DFT results

Task: estimate the r2SCAN result for Hf3CN2 [Cmmm, no. 65].
Answer: density of states within about 0.4 eV of the Fermi level 0.231 states/eV per atom and energy relative to the I4/mmm order 0.394 meV/atom

Q: What does LDA give for Pb2ZnSTe2 [P3m1, no. 156]?
A: The hole mass (harmonic mean over directions) is 0.465 m_e.

Q: What does PBE give for a sheet of CuO?
A: The work function is 4.97 eV.

Q: What does r2SCAN give for In2GeSiO7 [Cm, no. 8]?
A: The volume is 12.5 Å³/atom.

Task: estimate the PBEsol result for ZnGeN2 [R3m, no. 160] (external pressure of 12 GPa).
Answer: lattice constant a 3.121 Å, lattice constant c 15.44 Å, density 6.351 g/cm³, mean distance to the nearest neighbour 1.850 Å, shortest distance from Zn to its first shell of neighbours 1.918 Å and longest distance from Zn to its first shell of neighbours 2.012 Å

Task: estimate the PET-OMat-S (machine-learned potential) result for TaRuN2 [P-6m2, no. 187] (remark: without LO-TO splitting).
Answer: highest zone-center phonon frequency 574 cm-1

Task: estimate the PBEsol result for ordered Sc0.5Al0.5N [R-3m, no. 166].
Answer: mean electron effective mass 0.35 m_e

As measured, Ge (Fd-3m) at ambient pressure has a volume of 22.64 Å³/atom (298 K, diffraction).
Q: What does CHGNet 0.3.0 (machine-learned potential) give for Ge-I (external pressure of 3 GPa)?
A: The volume is 23.0 Å³/atom.